Calculated properties

GGA-PBEsol predicts that Ba2 Hf13 O22 in Cmce has an atomic volume of 12.9 Å^3/atom.

PET-OMat-S (machine-learned potential) gives Cu2 Sn1 Te3 in Imm2 (at 1 GPa) an atomic volume of 28.8 Å^3/atom.

r²SCAN+D3(BJ) predicts that C5H10N2O7P2 in P-1 (at 2 GPa) has an atomic volume of 8.3 Å^3/atom. As measured, C5H10N2O7P2 (P-1) at ambient pressure has a volume of 9.14 Å³/atom (298 K, diffraction).

GGA-PBEsol predicts that Co4 Ge4 Ti1 Zr3 in Pm (under uniaxial strain of +2.4% in the [100] direction) has an atomic volume of 14.8 Å^3/atom.

r²SCAN gives Al1 Rh2 W1 in P4/mmm (-1% isotropic strain within the (100) plane) an atomic volume of 13.7 Å^3/atom.

r²SCAN+rVV10 predicts that Bi4 Ga1 Se7 in P-3m1 has an atomic volume of 27.6 Å^3/atom.

r²SCAN predicts that nickel tungstate (NiWO4) in P2/c (under uniaxial strain of +3% in the [010] direction) has an atomic volume of 10.8 Å^3/atom. Measurements on unstrained NiWO4 (P2/c) find a volume of 10.65 Å³/atom (diffraction).

r²SCAN predicts that Ba3In2Bi4 in C2/m has an atomic volume of 39.1 Å^3/atom.

GGA-PBEsol predicts that YNiAl4Ga2 in R-3m has an atomic volume of 18.3 Å^3/atom.

HSE gives As4 Mg2 Si1 Sn1 in I-4 an atomic volume of 25.4 Å^3/atom.

HSE06+D3 gives Mo1 Se4 Te2 W2 in P3m1 (+1.5% isotropic strain within the (0001) plane) an atomic volume of 22.9 Å^3/atom.

GGA-PBEsol gives Mn1 Pt2 in Pnma an atomic volume of 14.3 Å^3/atom.

HSE gives Pd4AgGa in Cmmm an atomic volume of 15.2 Å^3/atom.

GFN1-xTB (tight binding) gives Al1 Ga1 In5 P7 in R3m an atomic volume of 25.0 Å^3/atom.

rev-vdW-DF2 gives VReSe3Te in Pm an atomic volume of 21.4 Å^3/atom.

PET-OMAD-S (machine-learned potential) predicts that BaMg2AgSi in I4mm (+1% biaxial strain in the (001) plane) has an atomic volume of 24.8 Å^3/atom.